DFT-PBEsol run on CrTi2NbN4 (Cm), spins up-up-down finished: atomic volume = 9.4 A^3/atom
MACE-MPA-0 (machine-learned potential) run on ZrCrGaC (P3m1) finished: atomic volume = 13.8 A^3/atom
DFT-PBEsol run on PtNi₂CuGa₄ (P4mm, no. 99) finished: atomic volume = 12.9 A^3/atom
MACE-MPA-0 (machine-learned potential) run on La₂PdCuO₆ (R3̄, no. 148) finished: atomic volume = 12.5 A^3/atom
SOGGA run on RuCoPtAl (F4̄3m, no. 216) finished: atomic volume = 13.2 A^3/atom
DFT (LDA) run on NaAc2OsSe6 (Fm-3m) finished: atomic volume = 24.0 A^3/atom
DFT-PBEsol run on Mg4ScSe5 (I4/mmm) finished: atomic volume = 20.2 A^3/atom
DFT-PBEsol run on BaAgN (C2/c) finished: atomic volume = 22.0 A^3/atom
MACE-MPA-0 (machine-learned potential) run on Pd₆AuCu (P4/mmm, no. 123), +1.2% strain applied along the [001] axis finished: atomic volume = 15.4 A^3/atom
DFT-PBEsol run on TiHf2VO8 (C222), -1% biaxial strain in the (100) plane finished: atomic volume = 12.3 A^3/atom
DFT-PBEsol run on silver thioarsenate (Ag₃AsS₄) (Pmn2₁, no. 31), under 2 GPa pressure finished: atomic volume = 20.6 A^3/atom [lab value: Ag3AsS4 (Pmn21) at ambient pressure: volume 22.33 Å³/atom (diffraction)]
DFT-PBEsol run on Hf₃FeRh₂ (P4/mmm, no. 123), ε_biax = +1.2% in the (001) plane finished: atomic volume = 16.4 A^3/atom
DFT (r2SCAN) run on Hf₅MnCo₄ (P4/mmm, no. 123) finished: atomic volume = 15.8 A^3/atom
GFN1-xTB (tight binding) run on Al₅P₂As₃ (I4̄m2, no. 119), under 1 GPa pressure finished: atomic volume = 21.2 A^3/atom
r²SCAN+rVV10 run on silver dimolybdate (Ag₂Mo₂O₇) (P1̄, no. 2), ε_biax = +2% in the (100) plane finished: atomic volume = 13.4 A^3/atom [lab value: unstrained Ag2Mo2O7 (P-1): volume 13.36 Å³/atom (diffraction)]
optB88-vdW run on AuPbSb (F4̄3m, no. 216) finished: atomic volume = 28.8 A^3/atom
PET-OMat-S (machine-learned potential) run on N-niobium(V) oxide, ε_biax = -1.2% in the (001) plane finished: atomic volume = 14.5 A^3/atom [lab value: unstrained Nb2O5 (C2/c): volume 11.91 Å³/atom (diffraction)]
vdW-DF-C09 run on vacancy-ordered double perovskite Rb2SeBr6 (Fm-3m) finished: atomic volume = 31.1 A^3/atom
PET-OMat-S (machine-learned potential) run on Zr₅VC₆ (C2/m, no. 12), ε_biax = -1.5% in the (001) plane finished: atomic volume = 12.1 A^3/atom
DFT (r2SCAN) run on orthorhombic AgCNS finished: atomic volume = 20.0 A^3/atom [lab value: volume 20.16 Å³/atom (diffraction)]
DFT-PBEsol run on AuCu₂GeTe₄ (Fmm2, no. 42) finished: atomic volume = 27.0 A^3/atom
DFT-PBEsol run on WPt₂Co (Cmcm, no. 63), under 2 GPa pressure finished: atomic volume = 13.8 A^3/atom
DFT-PBEsol run on Co₂TaSi₂ (I4/mmm, no. 139) finished: atomic volume = 12.4 A^3/atom
DFT (LDA) run on C₃H₁₂GaN (R3m, no. 160), under 8 GPa pressure finished: atomic volume = 6.4 A^3/atom [lab value: C3H12GaN (R3m) at ambient pressure: volume 9.78 Å³/atom (150 K, diffraction)]